Computed values

With PET-OMAD-S (machine-learned potential), we obtain for Cd2SeTe (space group C222) (P-4m2 order) a mean atomic volume of 31.1 Å³ per atom.
With optB88-vdW, we obtain for W2MoSi6 (space group C222) (under uniaxial strain of -1% in the [001] direction) an E_strain of 1.373 meV per atom and a uniaxial stress (tension positive) of -3.227 GPa.
With DFT-PBE, we obtain for Cu (space group Fm-3m) a density of electronic states g(E) within roughly 0.2 eV on either side of the Fermi level of 0.300 states/eV per atom and a Fermi-surface average of vF of 10.88 10⁵ m/s.
Calculations on CeAuSn (space group P63mc) (under uniaxial strain of +1% in the [0001] direction) with RPBE yield a net spin moment of 0.33 μB/atom.
With PET-OMat-S+D3(BJ) (machine-learned potential), we obtain for ordered Sc0.5In0.5N (space group P3m1) a Hill-averaged shear modulus GH of 112.3 GPa, an isotropic Young's modulus in the Voigt–Reuss–Hill (VRH) scheme of 280.2 GPa, a max. Γ phonon freq. (computed cell) of 627.4 1/cm, an energy relative to the P-3m1 ordering of 9.453 meV per atom, a Poisson's ratio νH in the Hill approximation of 0.247 and a longitudinal wave velocity of the polycrystalline aggregate of 7.166 km s⁻¹.
With rigid-ion Morse (force field), we obtain for MgZn3O4 (space group Cm) an energy relative to the Pc ordering of -0.055 meV per atom.
With SevenNet-l3i5 (machine-learned potential), we obtain for HfTaCSi (space group R3m) a mean atomic volume of 14.8 Å³ per atom.
Calculations on MgZrF6 (space group Fm-3m) (at 10 GPa) with DFT-PBE yield a minimum optical phonon frequency ω_min at the Γ point (imaginary modes negative) of -115.9 1/cm and an average electronic part of the relative permittivity of 2.042.
Calculations on HgZn3S3Se (space group P3m1) with MACE-MPA-0 (machine-learned potential) yield an incompressibility of 59 GPa.
With r2SCAN+rVV10, we obtain for Bi2Cd (space group I4/mmm) (remark: doubtful) a Fermi-surface average of vF of 10.26 10⁵ m/s.
With PBE+D3(BJ), we obtain for In2Ga6Se5S3 (space group P3m1) a lattice constant a of 3.767 Å, a c-axis lattice parameter of 31.88 Å, a ρ of 4.827 g/cc, an average nearest-neighbor distance ⟨dNN⟩ of 2.471 Å, a shortest S nearest-neighbour distance of 2.397 Å and a distance from sulfur to the furthest atom in its first coordination sphere of 2.509 Å.
With SCAN, we obtain for cubic SrSnO3 (remark: without LO-TO splitting) a maximum zone-center phonon frequency (no LO-TO splitting) of 698 1/cm.
With DFT (r2SCAN), we obtain for TiCr3N2 (space group Imm2) (on the lattice of TiMo3N2) (remark: doubtful) a density of electronic states g(E) within roughly 0.2 eV on either side of the Fermi level of 1.058 states/eV per atom.
Calculations on Zr4Si5P3 (space group Pm) (lattice fixed to that of Zr4As5P3) with DFT-PBE yield a computed energy band gap of 0.00 eV.
With DFT (r2SCAN), we obtain for ordered In0.75Ga0.25Te (space group I422) ((110) plane strained biaxially by +1.5%) a lattice strain Δd/d0 of the (110) planes of -0.913 %.
Calculations on InGaAsCl (space group R3m) with optB88-vdW yield a direction-averaged hole mass mh (harmonic mean) of 0.324 m_0.
Calculations on WMo3S8 (space group P-6m2) with rVV10 yield a mean atomic volume of 18.5 Å³ per atom.
With rSCAN, we obtain for Hf2ZrTiO8 (space group P-4m2) a computed energy band gap of 2.49 eV.
Calculations on TiNiGa (space group P-62m) with DFT-PBEsol yield a mean atomic volume of 13.4 Å³ per atom. Experiment gives it a volume of 14.08 Å³/atom (diffraction).
With PBE+D3(BJ), we obtain for ordered AlSe0.25S0.75 (space group P-3m1) (ordered, space group P-3m1, 0% unlike pairs) a mean atomic volume of 22.2 Å³ per atom.
Calculations on Hg2OI (space group C2/c) (+0.8% uniaxial strain along [100]) with PBE+D3(BJ) yield an E_strain of 0.279 meV per atom and a uniaxial stress (tension positive) of 0.430 GPa.
With DFT-PBE, we obtain for φ-AgIn2 ((100) plane strained biaxially by +3.6%) a density of electronic states g(E) within roughly 0.2 eV on either side of the Fermi level of 0.399 states/eV per atom and a mean in-plane stress σ∥ (positive = tensile) of 1.783 GPa.
Calculations on Ti7NiSi8 (space group Pm) (-1.2% biaxial strain in the (001) plane) with DFT-PBEsol yield a mean atomic volume of 14.0 Å³ per atom.
With PBE+D3(BJ), we obtain for In2AlGaSSe3 (space group P3m1) (under uniaxial strain of -1.6% in the [1-100] direction) an avg. transverse strain εT of 0.381 %.